Calculated properties

W$_{2}$N (ditungsten nitride) in P4$_{2}$/mnm, tetragonal, lattice fixed to that of Ti$_{2}$N / mBEEF / D(E) averaged from about 0.2 eV below to about 0.2 eV above E$_{F}$: 0.511 states/eV per atom
Fe$_{6}$PtPdIr$_{2}$ in P4mm, tetragonal / PBEsol (remark: not the ground state) / calculated energy band gap: 0.00 eV
SnGeBi$_{4}$Se$_{8}$, two-dimensional crystal / HSEsol (remark: doubtful) / ionization energy: 6.03 eV
Y$_{3}$Ge$_{7}$ in Cmmm, orthorhombic, ε$_{biax}$ = +1.2% in the (001) plane / r2SCAN / longest Ge bond length in the first coordination shell: 3.110 Å / lattice strain perpendicular to the (001) planes: -0.978 %
tetragonal TiRh / r2SCAN (remark: doubtful: the cell's symmetry or starting geometry may have kept it from a lower structure) / lattice parameter a: 3.165 Å / unit-cell parameter c: 2.955 Å [experiment: a = 2.951, c = 3.354 Å (diffraction)]
CoPtCuAl$_{5}$ in P4mm, tetragonal / PET-OMat-S (machine-learned potential) (remark: without LO-TO splitting) / maximum zone-center phonon frequency (no LO-TO splitting): 378 1/cm
KTaSe$_{2}$ in P6$_{3}$/mmc, hexagonal / MS2 (remark: doubtful: it includes the strain energy of another functional's geometry) / E$_{f}$: -0.97 eV atom⁻¹
TiAu$_{6}$Sn in C2/m, monoclinic, ε$_{biax}$ = +2.25% in the (001) plane / r2SCAN / longest Au bond length in the first coordination shell: 3.087 Å / lattice strain perpendicular to the (001) planes: -3.659 %
FeCo$_{2}$Ir$_{2}$ZnGa$_{2}$ in Fmm2, orthorhombic / PBEsol / net spin moment: 0.59 Bohr magnetons per atom
In$_{5}$N$_{2}$As$_{2}$Sb in Cm, monoclinic / r2SCAN / E$_{f}$: -0.07 eV atom⁻¹
CuV$_{3}$O$_{8}$ in C2/m, monoclinic, ε$_{biax}$ = +1% in the (010) plane / HSE06 (remark: doubtful: the result may have an error that comes from the set-up or the analysis) / net spin moment: 0.00 Bohr magnetons per atom
VMo$_{3}$Au$_{2}$ in P1, triclinic / PBEsol / D(E) averaged from about 0.2 eV below to about 0.2 eV above E$_{F}$: 0.728 states/eV per atom
PtNiCu$_{3}$Al$_{5}$ in P4mm, tetragonal / PBEsol / mass per unit volume: 7.446 g/cm³ / mean nearest-neighbour distance: 2.543 Å / lattice parameter a: 2.958 Å / unit-cell parameter c: 14.76 Å / average Pt-site bond length (8 nearest neighbors): 2.633 Å
Cs$_{3}$TaSe$_{3}$Te in Cmc2$_{1}$, orthorhombic / PET-OMat-S (machine-learned potential) / lowest Γ-point phonon frequency excluding acoustic modes (imaginary reported as negative): 19.30 1/cm
Au$_{2}$SnSb in P4/mmm, tetragonal / PBEsol / lowest Γ-point phonon frequency excluding acoustic modes (imaginary reported as negative): 31.97 1/cm
Y$_{2}$Hf$_{3}$NbRh$_{6}$ in I4mm, tetragonal / AM05 (remark: doubtful: it includes the strain energy of another functional's geometry) / E$_{f}$: -0.71 eV atom⁻¹
Cs$_{3}$AsS$_{4}$ (cesium tetrathioarsenate) in I-43m, cubic / PBEsol / hole effective mass m$_{h}$* harmonically averaged over directions: 2.557 m_0
YScSb in P4/nmm, tetragonal / v2-sregTM / D(E) averaged from about 0.2 eV below to about 0.2 eV above E$_{F}$: 0.865 states/eV per atom
BeZrIrAl in P-43m, cubic / PBEsol / D(E) averaged from about 0.4 eV below to about 0.4 eV above E$_{F}$: 0.537 states/eV per atom / energy difference ΔE with respect to the F-43m ordered configuration: 134.8 meV atom⁻¹
MnPb$_{3}$S$_{2}$Te$_{2}$ in R-3m, rhombohedral / revTPSS / net spin moment: 0.62 Bohr magnetons per atom
Cu$_{3}$Al$_{3}$SiSe$_{8}$ in P-4, tetragonal / PBEsol / E$_{f}$: -0.56 eV atom⁻¹
orthorhombic Cs3KRb2Se6 in Imm2, keeping the Cs3KRb2S6 lattice / r2SCAN / calculated smallest direct gap: 1.883 eV
Ru2IrO6 in P-3m1, +1.6% biaxial strain in the (0001) plane / HSEsol+SOC / calculated energy band gap: 0.00 eV
Nb$_{2}$Ga$_{3}$ in Cmcm, orthorhombic / r2SCAN / D(E) averaged from about 0.2 eV below to about 0.2 eV above E$_{F}$: 0.436 states/eV per atom
Au$_{2}$SiS$_{2}$Se in Imm2, orthorhombic / PET-OMAD-S (machine-learned potential) (remark: without LO-TO splitting) / maximum zone-center phonon frequency (no LO-TO splitting): 506 1/cm
Ba$_{2}$Si$_{3}$O$_{8}$ (dibarium trisilicate) in P2$_{1}$, monoclinic, +1.5% biaxial strain parallel to (001), zero out-of-plane strain / rigid-ion Morse (force field) / strain energy E$_{s}$: 1.978 meV atom⁻¹ / average in-plane normal stress (+ tensile, − compressive): 1.282 GPa
LaPtAu$_{2}$ in C2/c, monoclinic, +2.4% [100] uniaxial strain, lateral dimensions fixed / PBEsol / D(E) averaged from about 0.2 eV below to about 0.2 eV above E$_{F}$: 0.441 states/eV per atom / strain energy E$_{s}$: 5.348 meV atom⁻¹ / uniaxial normal stress (compression negative): 3.344 GPa
CdMnTe2 in Cm / PBEsol / hole effective mass m$_{h}$* harmonically averaged over directions: 0.495 m_0 / largest on-site spin moment: 4.007 μ_B
MnFe$_{8}$Ni$_{3}$ in Pmmm, orthorhombic, under 5 GPa pressure / PBEsol / calculated energy band gap: 0.00 eV
InO (indium monoxide) in Immm, orthorhombic / r2SCAN / polycrystalline transverse sound velocity: 2.111 km/s / Θ$_{D}$ (elastic): 269.0 K
Co$_{2}$PtNi$_{3}$ in P3m1, trigonal, ε$_{biax}$ = -2.4% in the (0001) plane / PBEsol / lattice parameter a: 2.493 Å / unit-cell parameter c: 12.36 Å / mass per unit volume: 12.21 g/cm³ / mean nearest-neighbour distance: 2.449 Å / d$_{min}$(Pt–first shell): 2.493 Å / longest Pt bond length in the first coordination shell: 2.654 Å
C$_{4}$H$_{5}$N$_{3}$O$_{2}$ in P1, triclinic / HSE06+D3 / calculated smallest direct gap: 3.388 eV / hole effective mass m$_{h}$* harmonically averaged over directions: 1.652 m_0